Computed values

Ti$_2$FeRh$_5$B$_2$ (P4/mbm); r²SCAN; density 9.11 g/cm³; energy above competing phases 63 meV/atom; cohesive energy 6.01 eV/atom; states at Fermi level 0.52 per eV per atom
Gd$_3$TiO$_6$ (P2$_1$/c); r²SCAN+U (remark: the magnetic order is undecided); net magnetic moment 0.6 μB per atom
Cs$_3$MnI$_5$ (I4/mcm); r²SCAN+U+rVV10; density 4.34 g/cm³; energy above competing phases 0 meV/atom
Hg$_4$SiO$_4$ (P-1); r²SCAN+rVV10; formation energy -1.2 eV per atom
CaTi$_2$Te$_5$ (Cm); r²SCAN; volume 30 Å³ per atom
Cr3S4-type tricobalt tetraselenide; r²SCAN+rVV10; formation energy -0.3 eV per atom [experimental value: Co0.75Se (alloy, γ): formation enthalpy -0.423 eV/atom (873 K result recalculated to 298 K with estimated heat capacity, isopiestic vapour pressure)]
Rb2HgP (P63/mmc); r²SCAN+rVV10; net magnetic moment 0.0 μB per atom
SbSiTe3 (R-3, #148); SCAN; volume 33 Å³ per atom
Al$_2$MoSe$_4$ (P1); r²SCAN+rVV10; volume 23 Å³ per atom
MnCu$_4$C$_2$S$_2$ (P-1); r²SCAN+rVV10; formation energy -0.2 eV per atom
La$_3$MoO$_6$ (C2/m); r²SCAN; formation energy -3.2 eV per atom
β′-diarsenic tritelluride (P2$_1$/m); r²SCAN+D4; bulk modulus 24 GPa [experimental value: As2Te3 (C2/m): bulk modulus 24 GPa (powder, high-pressure X-ray diffraction)]
ReCoCu2AuGe (P31m); r²SCAN; density 12.87 g/cm³; energy above competing phases 88 meV/atom; cohesive energy 4.53 eV/atom; states at Fermi level 0.37 per eV per atom
Mn$_3$CoAlGe (P4mm); r²SCAN; bulk modulus 85 GPa
NbW$_3$O$_8$ (Fmmm); r²SCAN+U; shear modulus 79 GPa; Young's modulus 214 GPa
Hf$_4$S$_5$ (Pmn2$_1$), spin-paired calculation; r²SCAN+rVV10; density 8.77 g/cm³; cohesive energy 6.42 eV/atom; states at Fermi level 0.247 per eV per atom